Computed values

Sc4Al3N7 (Cm) / PBEsol / effective mass of electrons: 0.34 m_e
Ba2ZrTiO6 (P4/mmm) / SevenNet-l3i5 (machine-learned potential) / average volume per atom: 14.3 Å³/atom
MoV3O8 (C2/m), +0.75% biaxial strain in the (001) plane / SevenNet-l3i5 (machine-learned potential) / average volume per atom: 10.8 Å³/atom
LaYGa2O6 (P4/mmm) / PBE / effective mass of electrons: 0.56 m_e
MoP (P63/mmc) / optB88-vdW (remark: doubtful: it relaxed to a cell whose proportions differ from the given one's by over 8%) / calculated band gap Eg: 0.00 eV; vs lab value: MoP (P-6m2): band gap 0 eV (a metal, no gap)
ZrC (P63mc), started as P63mc (form 2) / MACE-MPA-0 (machine-learned potential) / average volume per atom: 16.1 Å³/atom; vs lab value: ZrC (Fm-3m): volume 12.98 Å³/atom (298 K, diffraction)
AlN (Fm-3m) / PBE / average volume per atom: 8.5 Å³/atom; vs lab value: AlN (P63mc): volume 10.43 Å³/atom (diffraction)
BaNa2S2 (P-3m1) / LDA / calculated minimum direct band gap: 2.816 eV